First-principles data

[HSE] YBS3 (C2/m), (001)-plane biaxial strain: +0.75% (remark: without LO-TO splitting): highest phonon wavenumber at q = 0 (without LO–TO splitting) = 702 1/cm
[PET-MAD-S 1.6 (machine-learned potential)] CaLaCuGa (F-43m): ΔE_f = -0.35 eV per atom
[GFN1-xTB (tight binding)] Cu2HgBr2I2 (P1): lowest ω_opt(Γ) (< 0 if imaginary) = 49.43 1/cm
[GGA-PBEsol] HfTaAlC (P-6m2), keeping the TiTaAlC lattice: average DOS within approximately ±0.2 eV of the Fermi level = 0.304 states/eV per atom
[HISS] MgLu3O (Pm-3m), (111)-plane biaxial strain: +3%: cell volume per atom = 22.0 Å³/atom
[PET-OMat-S (machine-learned potential)] Hf2Cu3Ga (R-3m): ΔE_f = -0.22 eV per atom
[r²SCAN] Ca2PtAuN (P4/mmm), keeping the Ca2NiAuN lattice: c-axis resistivity–mean free path product = 8.895 10⁻¹⁶ Ω m²
[optB86b-vdW] K2Sn2PSb (P3m1) (remark: doubtful: the gap is so narrow that the bands may be inverted): average electron effective mass = 0.30 m_e
[HSE] PdAuZn (I4mm), (001) in-plane biaxial strain of +2.25%, no out-of-plane cell relaxation (remark: without LO-TO splitting): highest phonon wavenumber at q = 0 (without LO–TO splitting) = 163 1/cm
[PET-OMat-S+D3(BJ) (machine-learned potential)] HfS3 (P2_1/m): lowest ω_opt(Γ) (< 0 if imaginary) = 66.20 1/cm
[LDA] HfPtSi (Pnma) (remark: doubtful: it includes the strain energy of another functional's geometry): ΔE_f = -1.16 eV per atom
[r²SCAN] Nb3Zn2In (P4/mmm), keeping the Hf3Zn2In lattice: lowest ω_opt(Γ) (< 0 if imaginary) = 74.76 1/cm
[GGA-PBEsol] AlSnSeS (Ima2): cell volume per atom = 24.2 Å³/atom
[GGA-PBEsol] Y2IrSi (Amm2), +2% strain applied along the [001] axis: average DOS within approximately ±0.2 eV of the Fermi level = 0.692 states/eV per atom, Fermi velocity averaged over the Fermi surface = 2.988 10⁵ m/s, E_strained − E_unstrained = 1.911 meV atom⁻¹, σ (uniaxial, tension positive) = 1.478 GPa
[HSE] kotulskite (PdTe) (P6_3/mmc), (10-10)-plane biaxial strain: -1.2%: cell volume per atom = 21.2 Å³/atom [measured: unstrained PdTe (P63/mmc): volume 21.17 Å³/atom (diffraction)]
[SevenNet-0 (machine-learned potential)] TiNb5C3 (R3): lowest ω_opt(Γ) (< 0 if imaginary) = 159.9 1/cm
[GGA-PBEsol] HfPdCuGa (F-43m) (remark: without LO-TO splitting): highest phonon wavenumber at q = 0 (without LO–TO splitting) = 165 1/cm
[SevenNet-l3i5 (machine-learned potential)] RbBiSe2 (R-3m) (remark: without LO-TO splitting): highest phonon wavenumber at q = 0 (without LO–TO splitting) = 136 1/cm
[PET-OMAD-S (machine-learned potential)] CdAlAsS (R3m), on the lattice of CdGaAsS (remark: without LO-TO splitting): highest phonon wavenumber at q = 0 (without LO–TO splitting) = 405 1/cm
[r²SCAN] RuCoNiAl3 (P4mm), (110)-plane biaxial strain: +2%: cell volume per atom = 12.5 Å³/atom
[GGA-PBEsol] AuCuGa2TeSe3 (Cm): Hill shear modulus = 22.20 GPa, Young's modulus (Voigt–Reuss–Hill average) = 59.72 GPa, highest Γ-point phonon frequency of the simulation cell = 241.2 1/cm, enthalpy of mixing ΔH_mix from the I-42m end members AuCuGa2Te4 and AuCuGa2Se4 = 9.538 meV atom⁻¹, Poisson's ratio (Hill) = 0.345, longitudinal wave speed c_L in a polycrystal = 3.771 km/s
[GGA-PBEsol] Zr6CuGa (Pm-3): ΔE_f = -0.20 eV per atom
[GGA-PBEsol] Ta2Al (P-62m): cell volume per atom = 17.1 Å³/atom
[r²SCAN] KLiPdO2 (C2/m): ΔE_f = -1.22 eV per atom